Calculated properties

Crystal, Symmetry, System, Theory, Result, expt.
NaBiSn2O6, "Cmm2, no. 35", -, DFT-PBEsol, a-axis length 8.081 Å; b lattice parameter 8.118 Å; lattice parameter c 4.080 Å; density 7.016 g/cm^3; average nearest-neighbor distance ⟨dNN⟩ 2.086 Å, -
Ru2Hf2C3, "C2/m, no. 12", [001] axis strained uniaxially by +2.25%, DFT-r2SCAN, a-axis length 10.59 Å; b lattice parameter 3.211 Å; lattice parameter c 5.459 Å; density 11.25 g/cm^3; average nearest-neighbor distance ⟨dNN⟩ 2.126 Å; shortest Hf nearest-neighbour distance 2.282 Å, -
MgCu5S5Se, "P3m1, no. 156", -, DFT-r2SCAN, a-axis length 3.737 Å; lattice parameter c 18.34 Å; density 4.350 g/cm^3; average nearest-neighbor distance ⟨dNN⟩ 2.265 Å; shortest Mg nearest-neighbour distance 2.371 Å; distance from magnesium to the furthest atom in its first coordination sphere 2.448 Å, -
In2Al5Sb6As, "R3m, no. 160", -, DFT-HSE06, a-axis length 4.389 Å; lattice parameter c 75.43 Å; density 4.632 g/cm^3; average nearest-neighbor distance ⟨dNN⟩ 2.666 Å; shortest As nearest-neighbour distance 2.621 Å; distance from arsenic to the furthest atom in its first coordination sphere 2.649 Å, -
V2SnO6, "P-31m, no. 162", NSP calculation, DFT-r2SCAN, a-axis length 4.850 Å; lattice parameter c 4.580 Å; density 5.635 g/cm^3; average nearest-neighbor distance ⟨dNN⟩ 1.929 Å, -
Cu2NbVO6, "R3, no. 146", [0001] axis strained uniaxially by -4.5%, DFT-r2SCAN, a-axis length 5.142 Å; lattice parameter c 13.52 Å; density 5.906 g/cm^3; average nearest-neighbor distance ⟨dNN⟩ 1.889 Å; shortest Cu nearest-neighbour distance 2.024 Å; distance from copper to the furthest atom in its first coordination sphere 2.264 Å, -
Cs3Rb3Bi2, "P3m1, no. 156", -, DFT-HSE06, a-axis length 6.555 Å; lattice parameter c 11.96 Å; density 4.003 g/cm^3; average nearest-neighbor distance ⟨dNN⟩ 3.872 Å; shortest Cs nearest-neighbour distance 3.944 Å; distance from cesium to the furthest atom in its first coordination sphere 4.312 Å, -
AlWTiHf2N5, "Imm2, no. 44", [010] axis strained uniaxially by +1%, DFT-r2SCAN, a-axis length 3.027 Å; b lattice parameter 4.405 Å; lattice parameter c 15.48 Å; density 11.03 g/cm^3; average nearest-neighbor distance ⟨dNN⟩ 2.116 Å; shortest Hf nearest-neighbour distance 2.144 Å, -
In5GaSb5As, "P3m1, no. 156", -, DFT-r2SCAN, a-axis length 4.538 Å; lattice parameter c 22.25 Å; density 5.555 g/cm^3; average nearest-neighbor distance ⟨dNN⟩ 2.744 Å; shortest As nearest-neighbour distance 2.647 Å; distance from arsenic to the furthest atom in its first coordination sphere 2.732 Å, -
Ti5Nb, Amm2, -, DFT-r2SCAN, a-axis length 4.434 Å; b lattice parameter 3.254 Å; lattice parameter c 14.48 Å; density 5.281 g/cm^3; average nearest-neighbor distance ⟨dNN⟩ 2.799 Å; shortest Nb nearest-neighbour distance 2.790 Å, -
MnFe14Co, "Cmmm, no. 65", [100] axis strained uniaxially by +0.5%, DFT-PBEsol, a-axis length 5.603 Å; b lattice parameter 7.874 Å; lattice parameter c 7.867 Å; density 8.571 g/cm^3; average nearest-neighbor distance ⟨dNN⟩ 2.410 Å; shortest Mn nearest-neighbour distance 2.404 Å, -
corundum-type Mg4Ta2O9, -, -1.5% equibiaxial strain in (0001), DFT-HSE06, a-axis length 5.076 Å; lattice parameter c 14.16 Å; density 6.341 g/cm^3; average nearest-neighbor distance ⟨dNN⟩ 1.950 Å; shortest Ta nearest-neighbour distance 1.892 Å; distance from tantalum to the furthest atom in its first coordination sphere 2.106 Å, "unstrained Mg4Ta2O9 (P-3c1): a = 5.163, c = 14.035 Å (single crystal, single-crystal X-ray diffraction)"
PdS6Br2, P-1, -1% uniaxial strain along [001], r2SCAN+rVV10, a-axis length 4.283 Å; b lattice parameter 7.242 Å; lattice parameter c 7.623 Å; density 3.593 g/cm^3; average nearest-neighbor distance ⟨dNN⟩ 2.177 Å; shortest S nearest-neighbour distance 2.041 Å, -
Ni5GaP, "P4/mmm, no. 123", -, DFT-r2SCAN, a-axis length 3.576 Å; lattice parameter c 6.159 Å; density 8.310 g/cm^3; average nearest-neighbor distance ⟨dNN⟩ 2.301 Å; shortest P nearest-neighbour distance 2.213 Å; distance from phosphorus to the furthest atom in its first coordination sphere 2.213 Å, -
Ga3Al5N8, Pm, Pm order with 50% unlike pairs, DFT-r2SCAN, a-axis length 5.068 Å; b lattice parameter 6.269 Å; lattice parameter c 5.429 Å; density 4.391 g/cm^3; average nearest-neighbor distance ⟨dNN⟩ 1.897 Å; lattice parameter β (conventional cell) 90.00 °, -
YSc5SiSe3S2, "Cm, no. 8", -, DFT-r2SCAN, a-axis length 6.646 Å; b lattice parameter 11.52 Å; lattice parameter c 6.741 Å; density 4.384 g/cm^3; average nearest-neighbor distance ⟨dNN⟩ 2.655 Å; lattice parameter β (conventional cell) 109.3 °, -